First-principles data

formula; symmetry; functional; volume [Å³/atom]; experiment
zero-dimensional perovskite SnCs4Br6; -; r2SCAN+rVV10; 41.5; -
KHg2-type Al2Sr; -; DFT (r2SCAN); 25.1; -
monoclinic La3Mg2Ga4 intermetallic; C2/m, No. 12; DFT (r2SCAN); 25.3; -
monoclinic C10H10N2O2; P21/c, No. 14; r2SCAN+rVV10; 9.4; volume = 9.60 Å³/atom (98 K, diffraction)
La8RhIr4; R-3m; DFT (r2SCAN); 31.5; -
LaSc5In4; P4/mmm; DFT (r2SCAN); 23.9; -
monoclinic C4H8ClCuOS; P21/c, No. 14; r2SCAN+rVV10; 9.9; volume = 10.68 Å³/atom (293 K, diffraction)
Na3Ce2PaSe6; C2/m; r2SCAN+rVV10; 27.0; -
C10H16N2O4; P21; r2SCAN+rVV10; 8.7; -
tetragonal calcium copper zinc phosphide (Ca2Cu3ZnP4); P-4m2, No. 115; DFT (r2SCAN); 16.2; -
hexagonal GdAuIn intermetallic; P-62m, No. 189; DFT (r2SCAN); 23.3; volume = 22.71 Å³/atom (diffraction)
rhombohedral platinum iridium sulfide (Pt3IrS8); R-3m, No. 166; r2SCAN+rVV10; 19.2; -
AgTaS3; Pnma; DFT (r2SCAN); 23.0; AgTaS3 (Cmc21): volume = 18.39 Å³/atom (diffraction)
monoclinic calcium magnesium bromide (CaMgBr4); P2/m, No. 10; r2SCAN+rVV10; 29.5; -
trigonal Rb3ScB2O6; P-3m1, No. 164; DFT (r2SCAN); 14.9; -
Tl3Mn2ZrTe6; C2/m; r2SCAN+rVV10; 29.8; -
KAuZrSe3; P21/m; r2SCAN+rVV10; 25.1; -
orthorhombic Ba3Rh3In2 intermetallic; Pnma, No. 62; DFT (r2SCAN); 28.7; -
monoclinic GaLa4AsSe2; P2/m, No. 10; r2SCAN+rVV10; 29.4; -
tetragonal ordered Fe3Ge0.5Si0.5; P4/mmm, No. 123; DFT (r2SCAN); 11.6; -
ZrRhZn2; Pmmn; DFT (r2SCAN); 15.6; -
monoclinic potassium sodium oxide (K5NaO3); C2/m, No. 12; DFT (r2SCAN); 23.5; -
orthorhombic yttrium bismuth vanadium oxide (YBi3V4O16); C222, No. 21; DFT (r2SCAN); 14.1; -
rhombohedral PbLi2TeO6; R3, No. 146; DFT (r2SCAN); 10.9; -
MnAsS; P21/c; DFT (r2SCAN); 19.0; -
Ca12Ag6Sn; Im-3; DFT (r2SCAN); 30.3; -
orthorhombic ytterbium palladium germanide (Yb3Pd4Ge4); Immm, No. 71; DFT (r2SCAN); 18.5; -
monoclinic thallium rhenium bromide (TlRe3Br10); C2/m, No. 12; r2SCAN+rVV10; 28.3; -
AgUBr6; C2; r2SCAN+rVV10; 31.4; -
Rb3DyY2Se6; C2/m; r2SCAN+rVV10; 30.1; -
trigonal rubidium copper cadmium chloride (Rb3Cu2CdCl9); P-3m1, No. 164; r2SCAN+rVV10; 24.1; -
tetragonal RuRh3Pt12 intermetallic; P4/mmm, No. 123; DFT (r2SCAN); 14.9; -